{"compound": "Nb3Pd", "space_group": "Cmmm", "method": "PET-MAD-S 1.6 (machine-learned potential)", "V/N [A^3/atom]": 17}
{"compound": "BiIn₂SbTe₆", "space_group": "Cm, monoclinic", "system": "applied [100]–[010] shear of +4.5%", "method": "OFR2", "remark": "doubtful: the k-mesh, or the interpolation on it, may be too coarse", "mean density of states in a window of roughly ±0.2 eV centred on E_F [states/eV per atom]": 0.091}
{"compound": "KBaTi₂O₆", "space_group": "Fm3̄m, cubic", "method": "PBEsol", "mean density of states in a window of roughly ±0.2 eV centred on E_F [states/eV per atom]": 0.457, "spin polarisation in the vicinity of the Fermi level [%]": -36.31, "G_H [GPa]": 99.47, "Young's modulus (Voigt–Reuss–Hill average) [GPa]": 249.3, "elastic constant C11 [GPa]": 314.1, "elastic constant C12 [GPa]": 95.35}
{"compound": "Cs₃Li₃Bi₂", "space_group": "R3̄m, rhombohedral", "method": "r²SCAN+D3(BJ)-ATM", "lowest zone-centre optic mode frequency (negative when imaginary) [cm^-1]": 31.77, "ε_∞ (isotropic average)": 5.932, "isotropically averaged refractive index n(λ → ∞)": 2.436}
{"compound": "W₂Al", "space_group": "P3̄m1, trigonal", "method": "HSE06", "mean density of states in a window of roughly ±0.2 eV centred on E_F [states/eV per atom]": 0.409, "Fermi velocity averaged over the Fermi surface [10⁵ m/s]": 7.060, "G_H [GPa]": 112.8, "Young's modulus (Voigt–Reuss–Hill average) [GPa]": 294.2, "elastic constant C11 [GPa]": 440.5, "elastic constant C12 [GPa]": 199.1}
{"compound": "delafossite LaCuO2", "space_group": "R-3m", "system": "+2% uniaxial strain along [11-20]", "method": "WC", "remark": "without LO-TO splitting", "top zone-centre optical mode [cm^-1]": 642, "experimental value": "unstrained LaCuO2 (3-layer polytype, R-3m): highest zone-centre phonon = 652 cm⁻¹ (powder, Raman)"}
{"compound": "Al₂SeS", "space_group": "P2/m, monoclinic", "method": "HSE06+D3", "V/N [A^3/atom]": 24}
{"compound": "NbAu₂", "space_group": "P6/mmm, hexagonal", "system": "P = 12 GPa", "method": "HSE06", "lowest zone-centre optic mode frequency (negative when imaginary) [cm^-1]": 56.24}
{"compound": "Ca₂Ta₂O₇", "space_group": "Fd3̄m, cubic", "system": "uniaxial strain ∥ [111]: -4.5%", "method": "HSE06", "theoretical VBM–CBM gap [eV]": 3.7}
{"compound": "CsPb₂F₅", "space_group": "I4/mmm, tetragonal", "system": "uniaxial strain ∥ [100]: +1.6%, transverse dimensions constant", "method": "PBEsol", "E_strained − E_unstrained [meV per atom]": 1.406, "stress along the uniaxial loading direction (positive for tension) [GPa]": 1.443}
{"compound": "MgHg₄Te₅", "space_group": "R3m, rhombohedral", "method": "HISS", "electron effective mass [m_e]": 0.05}
{"compound": "HfTiVN₃", "space_group": "P3m1, trigonal", "system": "(0001)-plane biaxial strain: +1.6%, cell clamped out of plane", "method": "PBEsol+DMFT", "largest long-lived d-shell local moment in the paramagnetic state [μB]": 1.846, "instantaneous d-shell moment (maximum over sites) [μB]": 2.383}
{"compound": "Sc₂Se₂Te", "space_group": "Immm, orthorhombic", "method": "PET-OMAD-S (machine-learned potential)", "lowest zone-centre optic mode frequency (negative when imaginary) [cm^-1]": 45.07}
{"compound": "CrAl₂ScN", "space_group": "P4/mmm, tetragonal", "system": "constrained to the CrFe₂ScN lattice", "method": "PET-OMat-S (machine-learned potential)", "Γ-point frequency of the computational cell's topmost phonon branch [cm^-1]": 661.3}
{"compound": "ScGaN2", "space_group": "R-3m", "system": "+2.4% uniaxial strain along [11-20]", "method": "SCAN+rVV10", "V/N [A^3/atom]": 10}
{"compound": "NbTi₅C₆", "space_group": "P3̄m1, trigonal", "method": "PET-OMat-S (machine-learned potential)", "G_H [GPa]": 167.9, "Young's modulus (Voigt–Reuss–Hill average) [GPa]": 412.2, "elastic constant C11 [GPa]": 474.0, "elastic constant C12 [GPa]": 138.5, "elastic constant C13 [GPa]": 148.2, "elastic constant C33 [GPa]": 452.6}
{"compound": "MgGeAs₂", "space_group": "I4̄2d, tetragonal", "method": "r2SCAN", "elastic constant C44 [GPa]": 42.06, "ν (Hill average)": 0.290, "longitudinal wave speed c_L in a polycrystal [km s⁻¹]": 4.891, "polycrystalline transverse sound velocity [km s⁻¹]": 2.662, "Debye temperature (elastic) [K]": 303.8}
{"compound": "VFe₂", "space_group": "I4/mmm, tetragonal", "method": "PBEsol", "remark": "doubtful", "B_0 [GPa]": 213}
{"compound": "TiWC", "space_group": "I41md", "method": "PBEsol", "E_form [eV/atom]": -0.5}
{"compound": "HgF2", "space_group": "Fm-3m", "method": "r2SCAN", "V/N [A^3/atom]": 14, "experimental value": "volume = 14.17 Å³/atom (diffraction)"}
{"compound": "Nb₄Au₃", "space_group": "P6/mmm, hexagonal", "method": "HISS", "theoretical VBM–CBM gap [eV]": 0.0}
{"compound": "Ga5PAs4", "space_group": "I-4", "method": "PBEsol", "polycrystalline transverse sound velocity [km s⁻¹]": 2.974, "Debye temperature (elastic) [K]": 349.9}
{"compound": "CsLuRuH6", "space_group": "F-43m", "method": "PET-OMAD-S (machine-learned potential)", "V/N [A^3/atom]": 12}
{"compound": "AgSeO3", "space_group": "P21/m", "system": "+3% biaxial strain in the (001) plane", "method": "r2SCAN", "remark": "without LO-TO splitting", "top zone-centre optical mode [cm^-1]": 839}